FeCrV₂ [P4/mmm] | GGA-PBEsol | mean atomic volume: 11.6 Å3/atom
Nb2W2Mo [I4/mmm] | PET-OMat-S (machine-learned potential) | mean atomic volume: 16.9 Å3/atom
α-Sn, biaxially strained by +1% in the (001) plane | GGA-PBE | mean atomic volume: 37.2 Å3/atom; vs measured: unstrained Sn (Fd-3m): volume = 34.19 Å³/atom (diffraction)
zincblende BP, +1.5% uniaxial deformation along [111] | r²SCAN | mean atomic volume: 11.8 Å3/atom; vs measured: unstrained BP (F-43m): volume = 11.77 Å³/atom (diffraction)
ordered Si₀.₀₆₂₅Ge₀.₉₃₇₅ [P3m1], biaxially strained by +1% in the (0001) plane | GGA-PBEsol | mean atomic volume: 23.1 Å3/atom
AlB2-type HfB₂, -0.8% uniaxial deformation along [0001] | MACE-MPA-0 (machine-learned potential) | mean atomic volume: 9.9 Å3/atom; vs measured: unstrained HfB2 (P6/mmm): volume = 9.90 Å³/atom (diffraction)
Al₂InF₉ [P4/mmm], under 1.5 GPa pressure | LDA | mean atomic volume: 13.5 Å3/atom
PtTiTe₄ [P2/m], under 2 GPa pressure | PBE+D3(BJ) | mean atomic volume: 24.5 Å3/atom
WNbS₂Te₂ [P-6m2] | PBE+D3(BJ) | mean atomic volume: 21.0 Å3/atom
Mo₂WTaP₄ [Amm2] | r²SCAN | mean atomic volume: 14.8 Å3/atom
Ag₂Sc [I4/mmm] | GGA-PBE | mean atomic volume: 19.0 Å3/atom
ordered Hf₀.₅Ti₀.₅V₂H₄ [I-4], under 8 GPa pressure | GGA-PBE | mean atomic volume: 7.5 Å3/atom
Ti₂Pb₃S₇ [I4/mmm] | PET-OMat-S (machine-learned potential) | mean atomic volume: 22.9 Å3/atom
NiPd₂Si₆ [I4/mmm] | r²SCAN | mean atomic volume: 15.0 Å3/atom
ordered NaMg₀.₅Cd₀.₅ [P6₃/mmc], +4.5% uniaxial deformation along [1-100] | GGA-PBE | mean atomic volume: 28.8 Å3/atom
FeY₂SbO₇ [Imma] | PBE+U | mean atomic volume: 12.5 Å3/atom